{"formula": "Fe₃CoPdNi₇", "sg": "Pmm2", "xc": "PET-OMat-S (machine-learned potential)", "remark": "without LO-TO splitting", "ω_max(Γ) [cm-1]": 274}
{"formula": "CSi7", "sg": "Pmm2", "xc": "PBE", "remark": "without LO-TO splitting", "ω_max(Γ) [cm-1]": 682}
{"formula": "ordered Ge₀.₂₅Si₀.₇₅", "sg": "R3m", "case": "(0001) biaxial strain, ε = -3%", "observed": "Ge0.25Si0.75 (diamond-type random alloy, Fd-3m): highest zone-centre phonon = 502 cm⁻¹ (film, 300 K, Raman scattering)", "xc": "PBEsol", "remark": "without LO-TO splitting", "ω_max(Γ) [cm-1]": 515}
{"formula": "ordered PbSe₀.₅Te₀.₅", "sg": "P4mm", "case": "+1% strain applied along the [001] axis", "xc": "GFN1-xTB (tight binding)", "remark": "without LO-TO splitting", "ω_max(Γ) [cm-1]": 154}
{"formula": "In₄P₂AsSb", "sg": "Cm", "xc": "GFN1-xTB (tight binding)", "remark": "without LO-TO splitting", "ω_max(Γ) [cm-1]": 328}
{"formula": "YCu", "sg": "Pm-3m", "xc": "PBEsol", "remark": "without LO-TO splitting", "ω_max(Γ) [cm-1]": 147}
{"formula": "ordered Sn₀.₄Si₀.₆", "sg": "Cm", "case": "(001) biaxial strain, ε = -1%", "xc": "SevenNet-0 (machine-learned potential)", "remark": "without LO-TO splitting", "ω_max(Γ) [cm-1]": 438}
{"formula": "Al3As2P", "sg": "P3m1", "xc": "PET-MAD-S 1.6 (machine-learned potential)", "remark": "without LO-TO splitting", "ω_max(Γ) [cm-1]": 430}
{"formula": "gamma-molybdenum monocarbide", "sg": "P6̄m2", "case": "+2.25% shear deformation between [11̄00] and [112̄0]", "xc": "r2SCAN", "remark": "without LO-TO splitting", "ω_max(Γ) [cm-1]": 605}
{"formula": "InAlN2", "sg": "P-6m2", "xc": "PBEsol", "remark": "without LO-TO splitting", "ω_max(Γ) [cm-1]": 665}
{"formula": "CaCeCoO₄", "sg": "Aem2", "xc": "MACE-MPA-0 (machine-learned potential)", "remark": "without LO-TO splitting", "ω_max(Γ) [cm-1]": 525}
{"formula": "low cristobalite (silicon(IV) oxide)", "case": "under 1.5 GPa pressure", "observed": "SiO2 (P41212) at ambient pressure: highest zone-centre phonon = 1196 cm⁻¹ (powder, infrared spectroscopy)", "xc": "PBEsol", "remark": "without LO-TO splitting", "ω_max(Γ) [cm-1]": 1159}